Simulation summary

* Pb₂BiNbO₆ (space group Amm2): SevenNet-0 (machine-learned potential) E_form -1.66 eV atom⁻¹
* Li12Bi4SO11 (space group Amm2): PBE+D3(BJ) (remark: doubtful: it includes the strain energy of another functional's geometry) E_form -1.56 eV atom⁻¹
* TiPt₂Se₄Te₂ (space group C2/m): rSCAN (remark: doubtful: it includes the strain energy of another functional's geometry) E_form -0.58 eV atom⁻¹
* MnPbBi (space group Fddd): DFT-PBE E_form 0.20 eV atom⁻¹
* YbC₆ (space group P6₃/mmc): PBE+D3(BJ) (remark: doubtful: it includes the strain energy of another functional's geometry) E_form -0.19 eV atom⁻¹
* CdGe2HfO5 (space group P3m1): MACE-MPA-0 (machine-learned potential) (remark: doubtful: it includes the strain energy of another functional's geometry) E_form -1.68 eV atom⁻¹
* TaRuN (space group P4/nmm): DFT-PBEsol E_form -0.69 eV atom⁻¹
* Al2SiO5 (space group C2/c): rSCAN (remark: doubtful: it includes the strain energy of another functional's geometry) E_form -3.20 eV atom⁻¹; vs measured: Al2SiO5 (Pnma): formation enthalpy = -2590 kJ/mol (298.15 K, solution calorimetry and heat capacities)
* rock-salt YSe (space group Fm-3m): DFT-r2SCAN E_form -2.02 eV atom⁻¹
* Al3Ga2N3Sb2 (space group R3m): SevenNet-l3i5 (machine-learned potential) E_form -0.36 eV atom⁻¹
* Hf₂Si₃N₅ (space group I4/mmm): DFT-PBEsol E_form -0.70 eV atom⁻¹
* HfZrSnSe₆ (space group P3m1): SevenNet-0 (machine-learned potential) E_form -0.89 eV atom⁻¹